We ran PET-OMat-S (machine-learned potential) on cubic magnesium plumbide (Fm$\bar{3}$m) (under uniaxial strain of -2% in the [110] direction) and found that its volume is 27.2 Å³ per atom. Experimentally, unstrained Mg2Pb (Fm-3m) has a volume of 26.38 Å³/atom (293 K, diffraction).

When tetragonal SrCaVO$_{4}$ (I4mm) (under uniaxial strain of -0.8% in the [001] direction) is calculated with GGA-PBEsol, the lattice constant a is 3.748 Å, the lattice constant c is 12.17 Å, the density is 4.714 g/cm³, the mean distance to the nearest neighbour is 2.033 Å, the shortest distance from Sr to its first shell of neighbours is 2.352 Å and the longest distance from Sr to its first shell of neighbours is 2.659 Å.

When trigonal AlB$_{2}$PAs$_{2}$ (P3m1) is calculated with r²SCAN, the density is 3.987 g/cm³, the mean distance to the nearest neighbour is 2.082 Å, the lattice constant a is 3.534 Å, the lattice constant c is 8.836 Å and the mean distance from the Al site to its 4 nearest neighbours is 2.313 Å.

When monoclinic Ga$_{4}$Al$_{3}$As$_{7}$ (Cm) (ordered Cm structure with 48% unlike-atom pairs) is calculated with GFN1-xTB (tight binding), the shear modulus (Hill average) is 29.05 GPa, the Young's modulus (Hill average) is 75.16 GPa, the Poisson's ratio (Hill average) is 0.294, the Vickers hardness (empirical estimate) is 4.386 GPa, the longitudinal speed of sound in a polycrystal is 4.668 km/s and the transverse speed of sound in a polycrystal is 2.523 km/s.

When a 2D slab of VSnS$_{4}$ (isotropic in-plane strain of -1%) is calculated with GGA-PBEsol, the work function is 5.85 eV.

When orthorhombic Ta$_{3}$VO$_{10}$ (Amm2) (biaxial ε$_{∥}$ = -0.8%, (001) plane) is calculated with GGA-PBEsol (remark: doubtful), the mean electron mass is 1.36 electron masses.

When trigonal RuCoNi (P3m1) (biaxial ε$_{∥}$ = +1%, (0001) plane) is calculated with GGA-PBEsol, the volume is 11.7 Å³ per atom.

We ran GGA-PBE on monoclinic Mg$_{6}$SnZnSe$_{8}$ (C2/m) and found that its lattice constant a is 13.65 Å, its lattice constant b is 7.877 Å, its lattice constant c is 6.828 Å, its density is 4.613 g/cm³, its mean distance to the nearest neighbour is 2.746 Å and its β of the conventional cell is 109.5 °.

We ran GGA-PBE on trigonal NaLiNbO$_{2}$ (P3m1) and found that its lattice constant a is 2.939 Å, its lattice constant c is 8.644 Å, its density is 3.976 g/cm³, its mean distance to the nearest neighbour is 2.121 Å, its shortest distance from O to its first shell of neighbours is 1.959 Å and its longest distance from O to its first shell of neighbours is 2.318 Å.

When SnGe (F-43m) is calculated with MACE-MPA-0 (machine-learned potential), the volume is 28.5 Å³ per atom.

When rhombohedral TaNbP$_{2}$ (R$\bar{3}$m) (in the unit cell of TaNbAs$_{2}$) is calculated with GGA-PBEsol (remark: doubtful), the mean Fermi velocity is 5.162 10⁵ m/s.

When orthorhombic VPtNi (Pmmm) is calculated with GGA-PBEsol (remark: without LO-TO splitting), the top optical phonon is 284 cm⁻¹.

When B1 barium sulphide (under uniaxial strain of -2% in the [001] direction) is calculated with GW (G0W0 from PBE), the computed band gap is 3.30 eV. As measured, unstrained BaS (Fm-3m) has a band gap of 3.78 eV.

When trigonal HfSn$_{3}$Se$_{8}$ (P$\bar{3}$m1) (biaxial ε$_{∥}$ = -3.6%, (0001) plane) is calculated with PET-OMat-S+D3(BJ) (machine-learned potential), the energy relative to the unstrained cell is 27.99 meV/atom and the mean in-plane stress, positive in tension is -5.056 GPa.

We ran GGA-PBE on orthorhombic CoFe (Cmmm) and found that its density is 8.337 g/cm³, its mean distance to the nearest neighbour is 2.451 Å, its lattice constant a is 2.828 Å, its lattice constant b is 4.039 Å, its lattice constant c is 4.003 Å and its shortest distance from Co to another atom is 2.451 Å. As measured, CoFe (wairauite, Pm-3m) has a density of 8.23 g/cm³ (calculated from X-ray cell).

We ran HSE on monoclinic Bi$_{2}$RuFeO$_{6}$ (C2/m) (P = 3 GPa) and found that its largest spin moment on one atom is 4.211 μB.